With r2SCAN, we obtain for PbSi3CGe3 (R3m, No. 160) a volume per atom of 20 Å³/atom.

With HSE06@PBE, we obtain for 2H-WSe2 (P63/mmc, No. 194) (-0.5% biaxial strain in the (0001) plane) a computed energy gap of 1.3 eV. Experiment gives unstrained WSe2 (2H, P63/mmc) a band gap of 1.2 eV.

With r2SCAN, we obtain for barium lutetium vanadium oxide (BaLu2V2O7) (Imm2, No. 44) a computed gap between occupied and unoccupied bands at the sampled k-points (may overestimate the band gap, reported as 0 below 0.1 eV) of 0.00 eV.

With PBEsol, we obtain for Ni3Au3Sn2 (Pm) a cell parameter a of 5.492 angstrom, a lattice constant b of 4.228 angstrom, a cell length c of 5.526 angstrom, a density of 13.53 g/cm3, an average distance from each atom to its closest neighbor of 2.607 angstrom and a β (conventional cell) of 106.2 °.

With PBE+D3(BJ), we obtain for chromium vanadium sulfide (CrVS4) (P2/m, No. 10) (-4.5% biaxial strain in the (001) plane) a cell parameter a of 5.201 angstrom, a lattice constant b of 3.005 angstrom, a cell length c of 5.870 angstrom, a density of 4.183 g/cm3, an average distance from each atom to its closest neighbor of 2.287 angstrom and a shortest bond length from V to its first coordination sphere of 2.298 angstrom.

Calculations on a free-standing 2D crystal of lead chloride (PbCl2) (+1% uniaxial strain along a shortest lattice vector) with PBE yield an ionization energy of 7.4 eV.

With r2SCAN, we obtain for strontium indium tantalum oxide (Sr2InTaO6) (Fm-3m, No. 225) (remark: doubtful) a hole conductivity effective mass (directional harmonic mean) of 1.289 m_0.

Calculations on thallium scandium fluoride (TlScF4) (P4/mmm, No. 123) (+1% uniaxial strain along [001]) with PBE0 yield a computed direct band gap of 6.672 eV.

With RPBE+D3, we obtain for GaBNP (P-6m2, No. 187) (+2.4% biaxial strain in the (0001) plane) a computed direct band gap of 0.493 eV.

Calculations on ordered Zr0.5Ti0.5N (P-6m2, No. 187) (-0.75% biaxial strain in the (0001) plane) with PBEsol (remark: without LO-TO splitting) yield a highest-frequency Γ mode without LO–TO splitting of 683 1/cm.

With PBEsol, we obtain for K6NBr3 (Fm-3m, No. 225) (on the lattice of K6NI3) an average distance from each atom to its closest neighbor of 3.047 angstrom and a mean radius of the first coordination shell around the bromine site of 4.043 angstrom.

With PBE, we obtain for vanadium silicide (VSi) (Amm2, No. 38) a volume per atom of 13 Å³/atom.

With PBE+D3(BJ), we obtain for Al2O3 (R-3) (+2% uniaxial strain along [0001], other dimensions held) a computed direct band gap of 5.697 eV. Measurements on unstrained Al2O3 (α, R-3c) find a band gap of 8.8 eV (300 K).

Calculations on CsCl-type HgMn (+1% uniaxial strain along [001]) with PBE yield an average DOS within approximately ±0.4 eV of the Fermi level of 0.596 states/eV per atom and a maximum atom-resolved spin moment of 3.671 μ_B. Experiment gives unstrained HgMn (Pm-3m) an ordered moment of 3.7 μB (powder, for Mn, neutron diffraction).

With PBE, we obtain for Hg2Ag4Cl5Br (P3m1, No. 156) a formation energy per atom of -0.4 eV per atom.

Calculations on lanthanum cadmium selenide (La2CdSe4) (I-42d, No. 122) with HSE06 yield a computed direct band gap of 1.931 eV.